Calculated properties

Task: estimate the r²SCAN result for Aurivillius-phase CaBi$_{2}$Ta$_{2}$O$_{9}$(111) in Cmc2$_{1}$, No. 36.
Answer: specific surface energy 1.01 J/m²

Task: estimate the r2SCAN+rVV10 result for Heusler MgPd$_{2}$Sb(210).
Answer: vacuum work function 4.35 eV

When MgF2 (P42/mnm) is measured, the formation enthalpy is -1124 kJ/mol, or -3.884 eV/atom (298 K, experimental value from the JANAF tables).
Task: estimate the r²SCAN result for alpha-PbO2-type MgF$_{2}$.
Answer: ΔE$_{f}$ -3.83 eV per atom

Q: What does r²SCAN give for TaW$_{3}$(112) in Immm, No. 71?
A: The vacuum work function is 4.77 eV.